Calculated properties

Li2MgBr4 (No. 65) by DFT-r2SCAN -> lattice constant a 7.792 Å, lattice constant b 11.02 Å, lattice constant c 3.863 Å, density 3.580 g/cm³, mean distance to the nearest neighbour 2.694 Å, mean distance from Br to its 4 nearest neighbours 2.722 Å; vs experimental value: a = 7.779, b = 11.043, c = 3.865 Å (318 K, neutron powder diffraction, on the paper's own axes)
barium diazenide (No. 15) by DFT-r2SCAN -> lattice constant a 7.144 Å, lattice constant b 4.407 Å, lattice constant c 7.280 Å, density 4.957 g/cm³, mean distance to the nearest neighbour 1.695 Å, β of the conventional cell 104.8 °; vs experimental value: a = 7.161, b = 4.378, c = 7.219 Å (298 K, powder X-ray diffraction, on the paper's own axes)